First-principles data

Cs2RbHf3Ge3SbO16 (Cm), gap: HSE06, wavelength: 589, thickness: 500 by r²SCAN with independent particles and HSE06's gap => polarization anisotropy of the absorption onset 0.03 eV, α(589 nm) 0.00 per μm, maximum theoretical power conversion efficiency (PCE) of a solar absorber layer 500 nm thick 0.0 %, high-frequency dielectric constant ε∞ in the independent-particle approximation 2.62, constringence 47.0
Al1 Li1 S4 Si1 (Pc) by time-dependent r²SCAN => position of the main maximum of −Im(1/ε) in TD-DFT 19.0 eV
orthorhombic perovskite BaZrS3 by Boltzmann equation in r²SCAN+rVV10 => ratio of coherence conductivity κc to total lattice thermal conductivity κL at room temperature (BTE with the r2SCAN functional) 21.99 %, lattice thermal conductivity anisotropy ratio κ_max/κ_min at room temperature (BTE, r2SCAN) 1.15, lowest directional κL at room temperature (r2SCAN, phonon BTE) 1.84 W/m·K, mean relative spectral width of the phonon modes at room temperature from Boltzmann transport theory at the r²SCAN level 4.42 %, direction-averaged lattice contribution to the thermal conductivity at room temperature from Boltzmann transport theory at the r2SCAN level 1.97 W/m·K [experiment: thermal conductivity 1.55 W/(m K) (295 K, time-domain thermoreflectance)]
Nb4MoGe2P (I4/mcm) by r2SCAN => net magnetization 0.00 μ_B/atom